Measurements on unstrained NaNbO3 (Pbcm) find a volume of 11.92 Å³/atom (diffraction). PET-OMat-S+D3(BJ) (machine-learned potential) predicts that NaNbO3 (space group Pna21) (-1.5% biaxial strain in the (001) plane) has a volume per atom of 12 Å³/atom. DFT (PBE) predicts that Nb2S5 (space group Cmmm) has a ΔEf of -0.6 eV/atom. DFT (PBE) predicts that EuSrO2 (space group P4/mmm) has a volumetric mass density of 6.669 g/cm³ and an average nearest-neighbor distance of 2.564 Å. DFT (PBEsol) predicts that TiNb4C2N3 (space group R3m) has a ΔEf of -1.1 eV/atom. DFT-LDA predicts that Mn6SnBi (space group P-6m2) has a magnetization M of 1.5 μ_B/atom. DFT (PBEsol) predicts that bismuth oxyselenide (Bi2O2Se) (space group I4/mmm) (remark: without LO-TO splitting) has an ω_max(Γ) of 440 cm⁻¹. Tersoff (force field) gives GeSi11 (space group Cm) (-1.6% equibiaxial strain in (001)) a total energy per atom referenced to zero strain of 5.852 meV per atom and an average in-plane stress (tensile positive) of -2.931 GPa. DFT (PBEsol) gives ordered AlP0.5As0.5 (space group R3m) a B0 of 79 GPa. PBE+D3 predicts that LaZn2 (space group Imma) has a D(E) averaged from about 0.4 eV below to about 0.4 eV above EF of 0.707 states/eV per atom. GFN1-xTB (tight binding) predicts that ordered In0.5Ga0.5N (space group P3m1) (+0.5% uniaxial deformation along [0001]) has a total energy per atom referenced to zero strain of 0.155 meV per atom and a uniaxial tensile stress (negative in compression) of 0.686 GPa. r2SCAN meta-GGA predicts that ordered Cd0.5Zn0.5Se (space group P-4m2) has a modulus of rigidity (Hill average) of 21.16 GPa, a VRH Young's modulus of 56.64 GPa, a total-energy difference E − E_R3m of -12.92 meV per atom, a Hill-averaged Poisson ratio of 0.338 and a polycrystalline P-wave velocity of 3.979 km s⁻¹. MACE-MPA-0 (machine-learned potential) gives AuNiO2 (space group P63/mmc) (+3% uniaxial deformation along [1-100]) a volume per atom of 12 Å³/atom. SevenNet-l3i5 (machine-learned potential) gives Zn6SnO8 (space group Fm-3m) a B0 of 139 GPa. rVV10 predicts that CuH4NiO4 (space group P-1) has a wavenumber of the lowest-lying optical phonon at the Brillouin zone centre (negative if imaginary) of -116.2 cm⁻¹. DFT-LDA predicts that RhCu3Al8 (space group C2) ((001) plane strained biaxially by +2.4%, remaining dimensions unchanged) has an average nearest-neighbor distance of 2.503 Å, a minimum distance from Al to its nearest neighbors of 2.542 Å and a distance from Al to its farthest first-shell neighbor of 3.295 Å. Measurements on CoPt (P4/mmm) find a volume of 13.34 Å³/atom (diffraction). MACE-MPA-0 (machine-learned potential) predicts that L10 CoPt (space group P4/mmm) has a volume per atom of 14 Å³/atom.